Computed values

cubic Ag2Na (Fd-3m) / PBEsol / a-axis length: 7.848 Å [expt.: a = 7.91 Å (MgCu2 type)]
monoclinic W2S3Se (Cm) / PBE+D3(BJ) / a-axis length: 12.43 Å / b-axis lattice constant: 3.189 Å / c-axis lattice parameter: 5.518 Å / theoretical density: 8.335 g/cm3 / mean distance to the closest neighbouring atom: 2.427 Å / interaxial angle β in the conventional cell: 98.40 degrees
MoAl5 (P6322) / r²SCAN / a-axis length: 4.868 Å / c-axis lattice parameter: 8.831 Å [expt.: a = 4.912, c = 8.86 Å (diffraction)]
tetragonal Al2GaInN4 (I-4), germanium atom occupying an aluminum lattice site (site 2 of 2), 1 out of 8 / PBE / a-axis length: 4.631 Å / c-axis lattice parameter: 9.159 Å / average bond length at the dopant site (4 nearest neighbors): 1.928 Å / per-atom volume change ΔV/V_0: 1.422 %
HfZrTiSe6, sheet / PBEsol / a-axis length: 6.307 Å / distance between the outermost atomic planes: 3.140 Å
tetragonal Mn2CsP2 (I4/mmm) / PBE / a-axis length: 3.818 Å / c-axis lattice parameter: 14.81 Å / theoretical density: 4.686 g/cm3 / mean distance to the closest neighbouring atom: 2.554 Å / separation of the closest pair of atoms: 2.280 Å [expt.: a = 4.098, c = 14.215 Å (diffraction)]
α-gallium oxide (R-3c), nitrogen atom occupying an oxygen lattice site, 4.17% N doping / r²SCAN / a-axis length: 5.000 Å / c-axis lattice parameter: 13.45 Å / average bond length at the dopant site (4 nearest neighbors): 2.033 Å / per-atom volume change ΔV/V_0: 0.581 %
trigonal GaIn3Se2S2 (P3m1), at a (0001) biaxial strain of +1.5% / PBE+D3(BJ) / a-axis length: 3.942 Å / c-axis lattice parameter: 16.04 Å
hexagonal NbTiB4 (P6/mmm) / r²SCAN / a-axis length: 3.065 Å / c-axis lattice parameter: 6.543 Å
rutile titanium dioxide (P42/mnm), gallium atom occupying a titanium lattice site, doped at 1 in 8, biaxially strained by +1.2% in the (001) plane / PBEsol / a-axis length: 4.649 Å / c-axis lattice parameter: 2.926 Å / average bond length at the dopant site (6 nearest neighbors): 1.996 Å / per-atom volume change ΔV/V_0: 0.169 %
cubic Laves phase Zn2Hf / r²SCAN / a-axis length: 7.282 Å [expt.: a = 7.32 Å (experimental value quoted from Drašner and Blažina)]
trigonal AlGaP2 (P3m1) / PBE / a-axis length: 3.885 Å / c-axis lattice parameter: 6.384 Å
AgIn5S8 (F-43m), Zn substituting for In (6-fold site), 20% Zn / PBEsol / a-axis length: 10.67 Å / average bond length at the dopant site (6 nearest neighbors): 2.514 Å / per-atom volume change ΔV/V_0: -3.870 %
tetragonal ZrHfSr2O6 (I4/m) / PBEsol / a-axis length: 5.725 Å / c-axis lattice parameter: 8.297 Å
trigonal B3P2Sb (P3m1) / PBE / a-axis length: 3.394 Å / c-axis lattice parameter: 8.352 Å / theoretical density: 4.307 g/cm3 / mean distance to the closest neighbouring atom: 2.001 Å / separation of the closest pair of atoms: 1.925 Å
HgS (P63mc) / PBEsol / a-axis length: 4.161 Å / c-axis lattice parameter: 20.37 Å / theoretical density: 7.587 g/cm3 / mean distance to the closest neighbouring atom: 2.546 Å / separation of the closest pair of atoms: 2.546 Å [expt.: HgS (cinnabar, P3121): density = 8.1 g/cm³]